* In3AlP4 (R3m): GFN1-xTB (tight binding) (remark: without LO-TO splitting) highest zone-center phonon 371 cm⁻¹
* chloromagnesite (MgCl₂): PET-MAD-S 1.6+D3(BJ) (machine-learned potential) (remark: without LO-TO splitting) highest zone-center phonon 353 cm⁻¹
* trigonal Rh₃PdGa₂ intermetallic (No. 164): HSE (remark: without LO-TO splitting) highest zone-center phonon 257 cm⁻¹
* triclinic VTlOBr₃Cl (No. 1): rVV10 (remark: without LO-TO splitting) highest zone-center phonon 874 cm⁻¹
* orthorhombic Fe₂CoPd intermetallic (No. 65): PET-OMat-S (machine-learned potential) (remark: without LO-TO splitting) highest zone-center phonon 287 cm⁻¹
* rhombohedral CsAuF₆ (cesium gold fluoride) (No. 166): CAM-B3LYP (remark: without LO-TO splitting) highest zone-center phonon 648 cm⁻¹; vs expt.: CsAuF6 (R-3): highest zone-centre phonon = 640 cm⁻¹ (powder, infrared absorption)
* tetragonal AlP (aluminum phosphide) (No. 136): GGA-PBEsol (remark: without LO-TO splitting) highest zone-center phonon 460 cm⁻¹
* KHBr2 (C2/c): r2SCAN+D3(BJ)-ATM (remark: without LO-TO splitting) highest zone-center phonon 985 cm⁻¹
* monoclinic Hg₇S₂Se₂Te₃ (No. 12): GGA-PBEsol (remark: without LO-TO splitting) highest zone-center phonon 189 cm⁻¹
* Cs4TeSeS4 (Cm): HSE (remark: without LO-TO splitting) highest zone-center phonon 391 cm⁻¹
* monoclinic ThSe₂Cl₂ (No. 12), (001) plane strained biaxially by +1.5%: MACE-MPA-0+D3(BJ) (machine-learned potential) (remark: without LO-TO splitting) highest zone-center phonon 242 cm⁻¹
* monoclinic Hf₃S₄Te₂ (No. 12), (100) plane strained biaxially by -2%: rVV10 (remark: without LO-TO splitting) highest zone-center phonon 319 cm⁻¹